YTe3 in Cmcm / r2SCAN+rVV10 (remark: metallic, and in good metals electrons carry most of the heat) / electronic contribution to the thermal conductivity (WF law, PBEsol with SOC, 300 K) 41 W m⁻¹ K⁻¹ / B/G ratio 1.87 / longitudinal speed of sound 3.48 km s⁻¹ / shear sound velocity 1.94 km s⁻¹ / Debye sound velocity v_D 2.16 km s⁻¹ / Θ_D 207 K / glass limit of κ_lat 0.42 W m⁻¹ K⁻¹ [observed: Debye temperature = 184 K (in the charge-density-wave state, from the low-temperature heat capacity, on a single crystal)]
C10H10N2O8S2Zn in P-1 / r2SCAN+rVV10 / E_above_hull 193 meV/atom / cohesive energy 4.84 eV atom⁻¹ / D_calc 2.10 g/cc
MnVF5·2H2O in Imma / HSE06 / computed minimum direct energy gap 3.55 eV
Ra2LaIrO6 in Fm-3m / r2SCAN / R(450 nm) 25 % / R(550 nm) 18 % / R(633 nm) 17 % / R(650 nm) 16 %
NiGaO3 in P-1 / r2SCAN+U shifted to the HSE06 gap / zero-frequency electronic refractive index 2.49 / high-frequency relative permittivity 6.19 / refractive index at 589 nm 2.88 / birefringence in the long-wavelength limit 0.511 / optical birefringence at 589 nm 0.699 / lowest photon energy with direct absorption coefficient α_dir ≥ 1 μm⁻¹ 2.19 eV
K2CoSi3O8 in P1 / r2SCAN+U shifted to the HSE06 gap / n(589 nm) at 59° from the a axis 1.59 / n(589 nm) at 34° from the a axis 1.59 / refractive index n for 589 nm light polarised at 46° to the c axis 1.60
Sn(SCN)2 in P-1 / r2SCAN+rVV10 / energy separation ΔE to the next valence band 0.01 eV
ScPtZn11 in C2/m / r2SCAN (remark: metallic, and in good metals electrons carry most of the heat) / B/G ratio 2.37 / longitudinal speed of sound 4.51 km s⁻¹ / shear sound velocity 2.35 km s⁻¹ / Debye sound velocity v_D 2.63 km s⁻¹ / Θ_D 318 K / glass limit of κ_lat 0.85 W m⁻¹ K⁻¹